At the PET-OMat-S (machine-learned potential) level, CaPd₂P₂ (I4/mmm, No. 139) shows a V/N of 17.0 Å³/atom.
At the PBE+D3(BJ) level, Sb₂PI (P3m1, No. 156) (3 GPa) shows a V/N of 25.8 Å³/atom.
According to SevenNet-l3i5 (machine-learned potential), LiNbO3-type manganese metastannate ((0001) biaxial strain, ε = +2%) has a V/N of 12.6 Å³/atom. When unstrained MnSnO3 (R-3) is measured, the volume is 12.02 Å³/atom (diffraction).
According to PBE, NaInGeS4 (P63) (at 8 GPa) has a V/N of 24.0 Å³/atom.
According to r2SCAN+rVV10, WHfSe₄ (P3m1, No. 156) has a V/N of 23.1 Å³/atom.
According to MACE-MPA-0 (machine-learned potential), Ge₅Si₉ (R3m, No. 160) has a V/N of 21.4 Å³/atom.
According to MACE-MPA-0 (machine-learned potential), GdYV₂O₈ (I-4m2, No. 119) has a V/N of 14.1 Å³/atom.
According to SevenNet-0 (machine-learned potential), TiTaCo₆ (P4/mmm, No. 123) (uniaxial strain ∥ [100]: +1.5%) has a V/N of 11.9 Å³/atom.
According to SevenNet-0 (machine-learned potential), Sr₂Ti₂Sb₂OF₂ (I4/mmm, No. 139) has a V/N of 20.0 Å³/atom.
According to PET-OMat-S (machine-learned potential), MnCoNi₆ (R-3m, No. 166) (4 GPa) has a V/N of 10.9 Å³/atom.
According to GFN1-xTB (tight binding), willemite-II Si3N4 (I-43d) (at 15 GPa) has a V/N of 9.8 Å³/atom. Measurements on Si3N4 (P63/m) at ambient pressure find a volume of 10.40 Å³/atom (295 K, diffraction).
According to PBEsol, Ga₃AlAs₄ (Pmm2, No. 25) ((100) biaxial strain, ε = +1%) has a V/N of 23.1 Å³/atom.
At the CHGNet 0.3.0 (machine-learned potential) level, CuSn₄ (Ccce, No. 68) (uniaxial strain ∥ [010]: -2%) shows a V/N of 24.6 Å³/atom.
At the PET-MAD-S 1.6 (machine-learned potential) level, RuPt (R-3m) (+1% biaxial strain in the (0001) plane) shows a V/N of 14.5 Å³/atom.
At the PBEsol level, cubic perovskite rubidium calcium fluoride shows a V/N of 17.5 Å³/atom. Experimentally, it has a volume of 17.56 Å³/atom (diffraction).
According to GFN1-xTB (tight binding), anatase titanium dioxide (I4₁/amd, No. 141) ((001) biaxial strain, ε = -1%) has a V/N of 10.1 Å³/atom. In experiments on unstrained TiO2 (I41/amd), the volume is 11.36 Å³/atom (diffraction).
According to MACE-MPA-0 (machine-learned potential), BiIn₂GaO₆ (R3, No. 146) has a V/N of 13.0 Å³/atom.
According to r2SCAN, delta-hafnium nitride has a V/N of 11.6 Å³/atom. As measured, it has a volume of 11.53 Å³/atom (diffraction).
At the SCAN level, HfSn₃O₈ (P-42m, No. 111) (6 GPa) shows a V/N of 10.8 Å³/atom.
According to PBE, GaBAsSb (P3m1) has a V/N of 20.3 Å³/atom.
At the PET-MAD-S 1.6 (machine-learned potential) level, NaLiGa₂Te₄ (P-42₁m, No. 113) (remark: doubtful: it relaxed to a cell whose proportions differ from the given one's by over 8%) shows a V/N of 32.4 Å³/atom.
According to PBEsol, NaLiGa8 (C2/m) has a V/N of 19.3 Å³/atom.
According to WC, BAlAsSb (Pm, No. 6) has a V/N of 21.0 Å³/atom.
At the LDA level, TiRu₂IrO₈ (Cmm2, No. 35) shows a V/N of 10.2 Å³/atom.
According to vdW-DF2, SnGeO4 (P21/c) has a V/N of 12.2 Å³/atom.
At the PBEsol level, platinum monogermanide (P6₃/mmc, No. 194) shows a V/N of 16.9 Å³/atom. Experimentally, PtGe (Pnma) has a volume of 16.14 Å³/atom (diffraction).
According to PBE+D3, InB6As7 (Fmm2) has a V/N of 20.2 Å³/atom.
At the PBEsol level, ScAl₃N₄ (P3m1, No. 156) shows a V/N of 11.4 Å³/atom.
At the WC level, ZrOTe (F-43m, No. 216) shows a V/N of 21.0 Å³/atom.
According to MACE-MPA-0+D3(BJ) (machine-learned potential), R-niobium pentoxide (C2/m, No. 12) has a V/N of 14.5 Å³/atom. Experimentally, it has a volume of 14.64 Å³/atom (diffraction).
According to PBE+U, Mg₃NiSi₄O₁₂ (C2, No. 5) has a V/N of 11.1 Å³/atom.
At the MACE-MPA-0 (machine-learned potential) level, FeNiO₂ (P4/mmm, No. 123) shows a V/N of 10.2 Å³/atom.